Computed values

AuSnSb (P-43m) by r2SCAN meta-GGA (remark: doubtful) -> average DOS within approximately ±0.4 eV of the Fermi level 0.329 states/eV per atom
TaMg₂O₃ (Immm, no. 71), constrained to the Mg₂VO₃ lattice by r2SCAN meta-GGA (remark: doubtful: a missing or small moment may come from starting with too little spin, or none) -> average DOS within approximately ±0.4 eV of the Fermi level 0.297 states/eV per atom
Sn₃WS₃Se₅ (Pm, no. 6) by r2SCAN+rVV10 (remark: doubtful: the average over energy may be far from the value at the Fermi level itself, and can even change the other way) -> average DOS within approximately ±0.4 eV of the Fermi level 0.247 states/eV per atom
Ni₄Pt₃PdFe₆ (P1, no. 1) by DFT (PBEsol) -> average DOS within approximately ±0.4 eV of the Fermi level 1.036 states/eV per atom, spin polarization ratio near the Fermi energy -38.78 %, largest local spin magnetic moment μ_spin 2.813 μB
IrMnO₄ (P2₁, no. 4) by optB88-vdW -> average DOS within approximately ±0.4 eV of the Fermi level 0.507 states/eV per atom, spin polarization ratio near the Fermi energy 30.48 %, largest local spin magnetic moment μ_spin 2.812 μB
ordered MoReS₀.₅Se₃.₅ (Cm, no. 8) by r2SCAN+D3(BJ) -> average DOS within approximately ±0.4 eV of the Fermi level 0.179 states/eV per atom
ordered Ta₀.₂₅Nb₀.₇₅As (P2₁/m, no. 11), at 3 gigapascals by r2SCAN meta-GGA -> average DOS within approximately ±0.4 eV of the Fermi level 0.477 states/eV per atom
NbPdSe (P2₁3, no. 198) by DFT (PBEsol) -> average DOS within approximately ±0.4 eV of the Fermi level 0.990 states/eV per atom
Zn₄FeSc₂Ge₂ (I4/mmm, no. 139), without spin polarization by BLYP -> average DOS within approximately ±0.4 eV of the Fermi level 0.674 states/eV per atom
TaNb2Ru8Co (Cm), -0.5% biaxial strain in the (001) plane by DFT (PBEsol) -> average DOS within approximately ±0.4 eV of the Fermi level 1.113 states/eV per atom, strain energy 1.416 meV atom⁻¹, ⟨σ∥⟩ (tension positive) -3.089 GPa
SnSi₄C₇ (Amm2, no. 38), constrained to the GeSi₄C₇ lattice by mBEEF -> average DOS within approximately ±0.4 eV of the Fermi level 0.175 states/eV per atom
TiTe₂ (C2/m, no. 12) by rev-vdW-DF2 -> average DOS within approximately ±0.4 eV of the Fermi level 0.538 states/eV per atom
CoMnV₆ (Cmmm, no. 65), at 10 gigapascals by r2SCAN meta-GGA -> average DOS within approximately ±0.4 eV of the Fermi level 0.785 states/eV per atom
Ca₇Sb₃O₂ (I4/mmm, no. 139), constrained to the Ca₇Bi₃O₂ lattice by DFT (PBEsol) -> average DOS within approximately ±0.4 eV of the Fermi level 0.415 states/eV per atom, shear modulus (VRH average) 26.71 GPa, E_VRH 66.46 GPa, elastic stiffness constant C11 87.28 GPa, elastic stiffness constant C12 32.01 GPa, elastic stiffness constant C13 31.21 GPa
Bi₂AuNi₉ (P4/mmm, no. 123) by r2SCAN meta-GGA -> average DOS within approximately ±0.4 eV of the Fermi level 0.880 states/eV per atom, spin polarization ratio near the Fermi energy -32.30 %, largest local spin magnetic moment μ_spin 0.701 μB
ScSb₂ (P4/nmm, no. 129) by HSE06 hybrid DFT -> average DOS within approximately ±0.4 eV of the Fermi level 0.466 states/eV per atom
IrIn2BiO8 (Cmmm), +1.6% biaxial strain in the (001) plane by vdW-DF2 -> average DOS within approximately ±0.4 eV of the Fermi level 0.263 states/eV per atom, spin polarization ratio near the Fermi energy 14.62 %, largest local spin magnetic moment μ_spin 0.824 μB
Al₁₂W₂NbTi (Pmmm, no. 47), [100] axis strained uniaxially by +0.5% by HSE06 hybrid DFT -> average DOS within approximately ±0.4 eV of the Fermi level 0.246 states/eV per atom
TiLa₃Sb₅ (P6₃/mcm, no. 193) by vdW-DF2 (remark: doubtful) -> average DOS within approximately ±0.4 eV of the Fermi level 0.454 states/eV per atom
α-Co (P6₃/mmc, no. 194), ↑↓↑↓ spin order by DFT (PBEsol) (remark: doubtful) -> average DOS within approximately ±0.4 eV of the Fermi level 2.602 states/eV per atom, largest local spin magnetic moment μ_spin 0.000 μB, ΔE with respect to the parallel-spin start 190.0 meV per Co atom; vs experiment: Co (P63/mmc): ordered moment = 1.71 μB (powder, for Co)
Ti2IrCo (R-3m) by HSE06 hybrid DFT -> average DOS within approximately ±0.4 eV of the Fermi level 0.320 states/eV per atom, largest local spin magnetic moment μ_spin 1.894 μB
ordered Y₃Ag₂Al₀.₅Ga₀.₅ (C2/m, no. 12), +2.4% biaxial strain parallel to (010), zero out-of-plane strain by HSE06 hybrid DFT -> average DOS within approximately ±0.4 eV of the Fermi level 0.616 states/eV per atom, strain energy 12.55 meV atom⁻¹, ⟨σ∥⟩ (tension positive) 3.265 GPa
CoNiAl12 (P-1), +1.2% uniaxial strain along [001] by DFT (PBEsol) -> average DOS within approximately ±0.4 eV of the Fermi level 0.405 states/eV per atom, strain energy 0.302 meV atom⁻¹, σ (uniaxial, tension positive) 0.523 GPa
Sn₂TaZrS₈ (P2/m, no. 10) by HSE06+D3(BJ) -> average DOS within approximately ±0.4 eV of the Fermi level 0.116 states/eV per atom